Task: estimate the r²SCAN+U+rVV10 result for I6 Mn1 Tc1 in P312, #149.
Answer: maximum atomic magnetic moment μ_max 4.57 μB, μ0M 0.00 T and FM stabilisation energy against the most favourable competing order -23 meV per magnetic atom

Q: What does r²SCAN+U give for LiCr2O4 in Pmc21?
A: The maximum atomic magnetic moment μ_max is 2.22 μB, the μ0M is 0.88 T and the FM stabilisation energy against the most favourable competing order is 25.6 meV per magnetic atom.

Task: estimate the r2SCAN result for P3 S4 U8 in R-3m, #166 (remark: the magnetic order is undecided).
Answer: maximum atomic magnetic moment μ_max 2.40 μB, μ0M 0.76 T, Fermi-level spin polarization magnitude 15 % and FM stabilisation energy against the most favourable competing order 2 meV per magnetic atom

Q: What does r²SCAN+U give for Ba1 Dy2 Ni1 O5 in Pnma, #62 (remark: 4f moments left out)?
A: The maximum atomic magnetic moment μ_max is 1.61 μB, the μ0M is 0.00 T and the FM stabilisation energy against the most favourable competing order is -2 meV per magnetic atom.

Task: estimate the r²SCAN+U result for Rb2Ni2F9 in Cm (remark: the magnetic order is undecided).
Answer: maximum atomic magnetic moment μ_max 0.88 μB, μ0M 0.06 T and FM stabilisation energy against the most favourable competing order 0.0 meV per magnetic atom

Task: estimate the r²SCAN+rVV10 result for Cr3 Li2 S8 V2 in P-3m1, #164.
Answer: maximum atomic magnetic moment μ_max 2.68 μB, μ0M 0.00 T and FM stabilisation energy against the most favourable competing order -18 meV per magnetic atom

Q: What does r2SCAN give for F6 Na2 Pu1 in P-3, #147 (remark: the magnetic order is undecided)?
A: The maximum atomic magnetic moment μ_max is 3.52 μB, the μ0M is 0.42 T and the FM stabilisation energy against the most favourable competing order is 0.0 meV per magnetic atom.

Q: What does r²SCAN+U give for Cr3 O8 W1 in Immm, #71?
A: The maximum atomic magnetic moment μ_max is 2.29 μB, the μ0M is 0.76 T, the Fermi-level spin polarization magnitude is 100 % and the FM stabilisation energy against the most favourable competing order is 5 meV per magnetic atom.

Q: What does r²SCAN+U give for Ge2 K5 Ni1 O8 in P-1, #2 (remark: the magnetic order is undecided)?
A: The maximum atomic magnetic moment μ_max is 0.82 μB, the μ0M is 0.04 T and the FM stabilisation energy against the most favourable competing order is 0.0 meV per magnetic atom.

Q: What does r2SCAN give for Cr1 Mg1 Si2 in P4/mmm, #123?
A: The maximum atomic magnetic moment μ_max is 2.59 μB, the μ0M is 0.00 T, the Fermi-level spin polarization magnitude is 0.0 % and the FM stabilisation energy against the most favourable competing order is -39 meV per magnetic atom.

Q: What does r2SCAN give for NaGdIn2Br6 in C2?
A: The maximum atomic magnetic moment μ_max is 6.98 μB, the μ0M is 0.21 T and the FM stabilisation energy against the most favourable competing order is 0.0 meV per magnetic atom.

Q: What does r2SCAN give for Fe1 Ir3 in P6_3/mmc, #194?
A: The maximum atomic magnetic moment μ_max is 3.17 μB, the μ0M is 0.00 T, the Fermi-level spin polarization magnitude is 0.0 % and the FM stabilisation energy against the most favourable competing order is -68 meV per magnetic atom.

Q: What does r2SCAN give for Rb3CuO3 in P-62m?
A: The maximum atomic magnetic moment μ_max is 0.77 μB, the μ0M is 0.00 T and the FM stabilisation energy against the most favourable competing order is -4.9 meV per magnetic atom.

Measurements on Ho1 Si1 Ti1 (P4/nmm) find an ordered moment of 9.4 μB (for Ho, 2 K, neutron powder diffraction).
Q: What does PBE give for Ho1 Si1 Ti1 in P4/nmm, #129 (remark: 4f moments left out)?
A: The maximum atomic magnetic moment μ_max is 0.21 μB, the μ0M is 0.03 T, the Fermi-level spin polarization magnitude is 20 % and the FM stabilisation energy against the most favourable competing order is 1 meV per magnetic atom.

Q: What does PBE give for LiMn2F6 in P42/mnm?
A: The maximum atomic magnetic moment μ_max is 3.72 μB, the μ0M is 0.98 T, the Fermi-level spin polarization magnitude is 100 % and the FM stabilisation energy against the most favourable competing order is 4 meV per magnetic atom.

Task: estimate the r2SCAN result for Fe2 Gd1 Ni3 in P6/mmm, #191.
Answer: maximum atomic magnetic moment μ_max 7.20 μB, μ0M 0.01 T, Fermi-level spin polarization magnitude 45 % and FM stabilisation energy against the most favourable competing order -21 meV per magnetic atom

Q: What does r²SCAN+rVV10 give for O1 V1 in Pmmn, #59?
A: The maximum atomic magnetic moment μ_max is 2.03 μB, the μ0M is 0.00 T and the FM stabilisation energy against the most favourable competing order is -476.9 meV per magnetic atom.

In experiments on Na2CoGeO4 (phase not stated), the ordered moment is 3 μB (for Co, 1.2 K).
Task: estimate the r²SCAN+U result for Na2CoGeO4 in Pmn21 (remark: the magnetic order is undecided).
Answer: maximum atomic magnetic moment μ_max 2.49 μB, μ0M 0.33 T and FM stabilisation energy against the most favourable competing order 0.0 meV per magnetic atom

Q: What does PBE give for Ag1 F4 in Cmce, #64?
A: The maximum atomic magnetic moment μ_max is 0.07 μB, the μ0M is 0.03 T, the Fermi-level spin polarization magnitude is 66 % and the FM stabilisation energy against the most favourable competing order is 2.7 meV per magnetic atom.

Q: What does r²SCAN+U give for Cs2 F6 V1 in Cmcm, #63 (remark: the magnetic order is undecided)?
A: The maximum atomic magnetic moment μ_max is 0.76 μB, the μ0M is 0.07 T and the FM stabilisation energy against the most favourable competing order is 0.0 meV per magnetic atom.

Q: What does r²SCAN+rVV10 give for Cl6 Cu1 K2 Pt1 in P2_1, #4 (remark: the magnetic order is undecided)?
A: The maximum atomic magnetic moment μ_max is 0.58 μB, the μ0M is 0.05 T and the FM stabilisation energy against the most favourable competing order is 0.0 meV per magnetic atom.

Task: estimate the r2SCAN result for B1 Ge2 Ir3 Mn3 in P-6, #174.
Answer: maximum atomic magnetic moment μ_max 3.79 μB, μ0M 0.00 T, Fermi-level spin polarization magnitude 0.0 % and FM stabilisation energy against the most favourable competing order -39 meV per magnetic atom

Q: What does r²SCAN+rVV10 give for Fe2 S2 Tl1 in Cmmm, #65?
A: The maximum atomic magnetic moment μ_max is 2.92 μB, the μ0M is 0.00 T and the Fermi-level spin polarization magnitude is 0.0 %.

Task: estimate the r2SCAN result for Fe4As3P in Pm.
Answer: maximum atomic magnetic moment μ_max 1.84 μB, μ0M 0.00 T, Fermi-level spin polarization magnitude 11 % and FM stabilisation energy against the most favourable competing order -144 meV per magnetic atom

Task: estimate the r²SCAN+U result for Ba2CuV2O8 in C2/m (remark: the magnetic order is undecided).
Answer: maximum atomic magnetic moment μ_max 0.66 μB, μ0M 0.00 T and FM stabilisation energy against the most favourable competing order 0.0 meV per magnetic atom

Q: What does r²SCAN+U give for F6 Mg1 V2 in P-31m, #162?
A: The maximum atomic magnetic moment μ_max is 2.25 μB, the μ0M is 0.00 T and the FM stabilisation energy against the most favourable competing order is -100.5 meV per magnetic atom.

Task: estimate the r²SCAN+U result for ZnNi4Mn7F24 in P312.
Answer: maximum atomic magnetic moment μ_max 4.26 μB, μ0M 0.73 T and FM stabilisation energy against the most favourable competing order -30 meV per magnetic atom

Q: What does r²SCAN+rVV10 give for Ag1 Bi2 Mn1 Na3 in C2, #5?
A: The maximum atomic magnetic moment μ_max is 4.37 μB, the μ0M is 0.00 T and the FM stabilisation energy against the most favourable competing order is -60 meV per magnetic atom.

Q: What does r2SCAN give for Ba1 Fe1 N1 O1 in Cmce, #64?
A: The maximum atomic magnetic moment μ_max is 3.03 μB, the μ0M is 0.00 T and the FM stabilisation energy against the most favourable competing order is -467 meV per magnetic atom.

Task: estimate the r2SCAN result for Li1 Mn1 Sb2 Zn1 in I2_12_12_1, #24.
Answer: maximum atomic magnetic moment μ_max 4.05 μB, μ0M 0.39 T, Fermi-level spin polarization magnitude 100 % and FM stabilisation energy against the most favourable competing order 97 meV per magnetic atom

Task: estimate the r2SCAN result for C2 Eu1 Rh1 in Amm2, #38 (remark: the magnetic order is undecided).
Answer: maximum atomic magnetic moment μ_max 6.56 μB, μ0M 0.00 T, Fermi-level spin polarization magnitude 0.0 % and FM stabilisation energy against the most favourable competing order -3 meV per magnetic atom

Q: What does r2SCAN give for Co2 Eu1 O6 Y1 in Pmc2_1, #26?
A: The maximum atomic magnetic moment μ_max is 5.99 μB, the μ0M is 0.00 T and the FM stabilisation energy against the most favourable competing order is -6 meV per magnetic atom.